Simulation summary

At the PBEsol+DMFT level, V2CdTe4 in C2/m (on the lattice of MgV2Te4) shows a maximum PM-phase persistent d-shell moment of 2.289 μB and a maximum equal-time d-shell moment of 2.723 μB.

According to LDA, Ir2Si in P-62m has a V/N of 13.6 Å³ per atom.

According to PET-OMat-S (machine-learned potential), VSi5C6 in P3m1 has a stiffness matrix element C44 of 90.11 GPa, a Poisson's ratio (Hill) of 0.234, a longitudinal sound speed in the polycrystalline material of 10.59 km/s, a polycrystalline transverse sound velocity of 6.238 km/s and a Debye temperature derived from elastic moduli of 934.4 K.

At the r2SCAN+rVV10 level, NiRuY2 in P4/mmm shows a calculated band gap of 0.00 eV.

At the optPBE-vdW level, ordered NaInSe0.5Te1.5 in C2 shows a formation enthalpy of -0.65 eV per atom.

At the AM05 level, TaZrP in P-62m shows a density of electronic states g(E) within roughly 0.2 eV on either side of the Fermi level of 0.843 states/eV per atom.

At the HSE06 level, Ti3Al5 in Pmm2 (on the lattice of Cu3Al5) shows a density of electronic states g(E) within roughly 0.2 eV on either side of the Fermi level of 0.621 states/eV per atom.

At the r2SCAN+SOC level, ordered ScHf0.5Zr0.5Ti2Sb2 in Amm2 shows a density of electronic states g(E) within roughly 0.4 eV on either side of the Fermi level of 0.791 states/eV per atom and an energy of mixing ΔE_mix (reference states: ScHfTi2Sb2 and ScZrTi2Sb2, both in space group I4mm) of 0.196 meV per atom.

At the PBEsol level, PtMo2Ti3 in P4/mmm (remark: without LO-TO splitting) shows a maximum zone-center phonon frequency (no LO-TO splitting) of 298 cm⁻¹.

According to PBEsol, TiWRhGa in Imm2 has a V/N of 14.5 Å³ per atom.

According to PET-MAD-S 1.6 (machine-learned potential), Nb3V3Ir2 in R32 has a formation enthalpy of -0.46 eV per atom.

At the HSE06 level, K2LiAlH6 in Fm-3m (at 3 GPa) shows a calculated minimum vertical band gap of 4.376 eV.

According to PBEsol, RbKAuAs in Ama2 (at 1.5 GPa) (remark: doubtful) has a relative permittivity εr (electronic contribution, averaged over directions) of 7.746 and a n_avg (long-wavelength limit, mean over directions) of 2.783.

At the PBEsol level, CdCa3O4 in Pm-3m shows a formation enthalpy of -2.56 eV per atom.

At the PBEsol+SOC level, ZnSnSbBi in R3m shows a density of electronic states g(E) within roughly 0.2 eV on either side of the Fermi level of 0.200 states/eV per atom and a mean Fermi velocity ⟨vF⟩ of 4.977 10⁵ m/s.

At the HSE06 level, ordered In0.8Al0.2P0.8As0.2 in Imm2 shows a calculated minimum vertical band gap of 1.542 eV.

According to PBEsol, LaAsO4 in I41/a has an εs of 15.5.

At the HISS+SOC level, ordered TaTiGe0.5Si0.5 in P4mm shows a V/N of 15.6 Å³ per atom.

According to AM05, Mn3Pt2 in P4/mmm (+2% uniaxial strain along [100]) (remark: not the ground state; doubtful) has a density of electronic states g(E) within roughly 0.2 eV on either side of the Fermi level of 0.777 states/eV per atom, a DOS spin polarization near EF of 10.80 % and a maximum site-projected spin moment of 3.674 μB.

According to r2SCAN, stannite SnHgCu2S4 (-1.6% uniaxial strain along [100]) has a V/N of 21.3 Å³ per atom.

At the TASK level, PdK2Se2 in Immm shows a calculated minimum vertical band gap of 1.779 eV.

According to PET-OMat-S+D3(BJ) (machine-learned potential), Ge5C3 in I-42m has a lowest Γ-point phonon frequency excluding acoustic modes (imaginary reported as negative) of 143.6 cm⁻¹.

At the r2SCAN level, ordered RbCd0.5Zn0.5Sb in P-6m2 shows a V/N of 35.8 Å³ per atom.

At the r2SCAN level, ordered Ba0.5Ca0.5BiO2I in Amm2 shows a formation enthalpy of -2.05 eV per atom.

At the r2SCAN level, InCuTe2 in R3m shows a V/N of 30.3 Å³ per atom. Measurements on InCuTe2 (I-42d) find a volume of 29.33 Å³/atom (diffraction).

At the B3LYP level, B4PAsSb2 in Amm2 (+1.5% biaxial strain in the (010) plane, other dimensions held) shows a calculated band gap of 1.97 eV.

At the r2SCAN level, L21 SnFeCo2 shows a density of electronic states g(E) within roughly 0.2 eV on either side of the Fermi level of 0.144 states/eV per atom, a DOS spin polarization near EF of 97.64 % and a maximum site-projected spin moment of 3.206 μB.

At the PET-MAD-S 1.6 (machine-learned potential) level, Sn3Pb3Se2Te4 in C2/m shows a lowest Γ-point phonon frequency excluding acoustic modes (imaginary reported as negative) of 15.32 cm⁻¹.

According to HSE06, ordered Fe2As0.5P0.5 in Imma (remark: not the ground state; doubtful: it relaxed to a cell whose proportions differ from the given one's by over 8%) has a formation enthalpy of -0.19 eV per atom.

At the rVV10 level, Sb4O2S2TeSe in Cm (-2% uniaxial strain along [010]) shows a V/N of 24.6 Å³ per atom.

At the PBEsol level, LaY3Co4 in Imm2 shows a density of electronic states g(E) within roughly 0.4 eV on either side of the Fermi level of 0.727 states/eV per atom, a DOS spin polarization near EF of -2.91 %, a G_Hill of 32.20 GPa, a VRH-averaged elastic modulus E of 85.92 GPa, a maximum phonon frequency at Γ (simulation cell) of 304.9 cm⁻¹ and a maximum site-projected spin moment of 0.742 μB.

According to SevenNet-0 (machine-learned potential), Ga3La2Ca in P4/mmm has a G_Hill of 12.67 GPa, a VRH-averaged elastic modulus E of 34.70 GPa, a stiffness matrix element C11 of 52.50 GPa, a stiffness matrix element C12 of 40.07 GPa, a stiffness matrix element C13 of 39.62 GPa and a stiffness matrix element C33 of 55.03 GPa.